Nb2Pt (space group I4/mcm), at the lattice parameters of Nb2Co
functional: GGA-PBEsol
product of resistivity and electron mean free path along the c direction: 9.733 10⁻¹⁶ Ω m²

zincblende CdS (space group F-43m), under biaxial strain of -1% in the (110) plane
functional: WC
mean atomic volume: 24 A^3/atom
expt.: unstrained CdS (F-43m): volume 24.81 Å³/atom (diffraction)

Co3Si (space group P63/mmc), -2.4% strain applied along the [0001] axis
functional: r²SCAN
lowest zone-center optical phonon frequency (negative if imaginary): 32.73 cm^-1

AlGaInN3 (space group P3m1), -1% strain applied along the [0001] axis
functional: r2SCANh
theoretical band gap: 1.9 eV

GePd3Sr2 (space group R-3m)
functional: HSEsol
bulk modulus B0: 88 GPa

NiAuBi2 (space group P-3m1), on the lattice of NiAuSn2
functional: HSE
remark: doubtful: differences from other cells or methods may come from unequal k-meshes, smearings or other settings; without LO-TO splitting
highest phonon wavenumber at q = 0 (without LO–TO splitting): 215 cm^-1

AlGa5InSb7 (space group R3m)
functional: r²SCAN
theoretical density: 5.342 g cm⁻³
nearest-neighbor distance averaged over all atoms: 2.667 angstrom
unit-cell parameter a: 4.386 angstrom
lattice parameter c: 75.17 angstrom
mean Sb-site bond distance (CN = 4): 2.686 angstrom

NaScTe2 (space group P63/mmc)
functional: GGA-PBEsol
lowest zone-center optical phonon frequency (negative if imaginary): 24.08 cm^-1

GaO4V (space group C2/m)
functional: evGW0@r2SCAN
theoretical lowest direct bandgap: 4.637 eV

Al2CaTe4 (space group Cccm)
functional: TASK
remark: doubtful
harmonic mean of the directional hole effective masses: 0.514 mₑ

α-AlF3 (space group R-3c)
functional: GGA-PBEsol
elastic stiffness coefficient c44: 74.05 GPa
Γ-point frequency of the computational cell's topmost phonon branch: 694.1 cm^-1
longitudinal sound speed in the polycrystalline material: 6.274 km s⁻¹
polycrystalline transverse sound velocity: 4.452 km s⁻¹
ΘD (elastic): 645.0 K

AlFe2Zr2 (space group Immm)
functional: GGA-PBEsol
ΘD (elastic): 363.6 K